Calculated properties

crystal; symmetry; case; method; remark; result; lab value
XeC2O4F2; C2/m; under 6 GPa pressure; DD-RSH-CAM; -; calculated minimum direct band gap 7.067 eV; -
K4Cu2AsSb; Amm2; -; PBEsol; -; formation enthalpy -0.31 eV atom⁻¹; -
NpAlGa; P3m1; -; PBEsol+SOC; -; "density of electronic states g(E) within roughly 0.4 eV on either side of the Fermi level 1.359 states/eV per atom; highest spin magnetic moment among all atomic sites 3.143 μB; largest single-atom μ_orb (magnitude) 2.470 μB; total energy minus that of the P6/mmm configuration in which 20% of pairs are unlike -3.788 meV/atom"; -
B2Al3As4Sb; Imm2; -; PBEsol; -; formation enthalpy 0.01 eV atom⁻¹; -
CoNiCl6; R3m; -; MACE-MPA-0 (machine-learned potential); doubtful: it includes the strain energy of another functional's geometry; E − E(P-31m ordering) -2.096 meV/atom; -
MoCu3; P63/mmc; -; r2SCAN; -; "calculated density 9.397 g/cc; avg. NN distance rNN 2.562 Å; a-axis lattice constant 5.323 Å; unit-cell parameter c 4.128 Å; shortest distance between molybdenum and a neighbouring atom 2.595 Å"; -
C18H4Cl4As4S4; P-1; under 1 GPa pressure; r2SCAN+D3(BJ); -; "maximum first-shell bond length around hydrogen 1.083 Å; volumetric strain -6.612 %"; -
thortveitite-type scandium digermanate; -; -; r2SCAN; -; "a-axis lattice constant 6.573 Å; lattice constant b 8.730 Å; unit-cell parameter c 4.932 Å; calculated density 4.175 g/cc; avg. NN distance rNN 1.809 Å; β (conventional cell) 102.6 deg"; -
MnAu9Co2; P4/mmm; -; OFR2; -; "density of electronic states g(E) within roughly 0.4 eV on either side of the Fermi level 0.710 states/eV per atom; spin polarization ratio near the Fermi energy -63.80 %; highest spin magnetic moment among all atomic sites 4.161 μB"; -
ordered Cd0.25Zn0.75S0.75Te0.25; R3m; -; Stillinger-Weber (force field); -; lowest optical phonon frequency at Γ (imaginary shown as negative) 107.5 cm⁻¹; -
C14H14I2N2OZn; P-1; -; HSE06+D3; -; calculated minimum direct band gap 2.902 eV; -
WNi2; Cmcm; +1% biaxial strain in the (001) plane; PBEsol; -; "density of electronic states g(E) within roughly 0.2 eV on either side of the Fermi level 0.734 states/eV per atom; E(ε) − E(0) 3.814 meV/atom; mean in-plane stress σ∥ (positive = tensile) 5.216 GPa"; -
VMoAlGe3; Cm; on the lattice of VMoSiGe3; TASK; -; calculated energy gap 0.00 eV; -
TiMoCo5Pt; Pmm2; -; r2SCAN; -; incompressibility 263 GPa; -
ordered Hf0.75Zr0.25O2; Amm2; -; r2SCAN; -; V/N 11.1 Å^3/atom; -
SnH3Cl; Cmc21; -; HSE06+D3; -; "calculated minimum direct band gap 5.907 eV; directional harmonic mean hole mass ⟨1/mh*⟩⁻¹ 1.658 m₀"; -
FeCo2Al3; I4/mmm; I4/mmm ordering, 67% unlike pairs; LDA; -; "polycrystalline longitudinal sound velocity 7.804 km/s; transverse sound velocity vt of the polycrystalline aggregate 4.623 km/s; θD from elastic constants 686.5 K"; -
Be3Hg2S3Te2; I-4m2; -; PET-MAD-S 1.6 (machine-learned potential); -; "Voigt–Reuss–Hill shear modulus 27.42 GPa; E_Hill 71.93 GPa; single-crystal elastic constant C11 98.36 GPa; single-crystal elastic constant C12 35.56 GPa; single-crystal elastic constant C13 51.33 GPa; single-crystal elastic constant C33 102.1 GPa"; -
W2RuAg; P4/mmm; -; r2SCAN; -; "single-crystal elastic constant C13 198.2 GPa; single-crystal elastic constant C33 408.9 GPa; single-crystal elastic constant C44 155.7 GPa; ν_VRH 0.309"; -
Ni5GaP; P4/mmm; (100) biaxial strain, ε = -1%; PET-OMAD-S (machine-learned potential); -; V/N 11.1 Å^3/atom; -
bismuth diselenide (BiSe2); P-1; -; HSE12+SOC; -; calculated minimum direct band gap 0.672 eV; -
Li2MnSnS4; Pc; -; r2SCAN+rVV10; -; total magnetic moment per atom 0.62 μ_B/atom; -
C26H8Br2F14N2O4; P-1; -; LDA; -; me* 2.06 m₀; -
1T-HfSe2; P-3m1; +3.38% shear strain between [11-20] and [1-100]; evGW@r2SCAN; -; calculated minimum direct band gap 2.434 eV; unstrained HfSe2 (1T, P-3m1): smallest direct gap = 2.02 eV (reflectivity)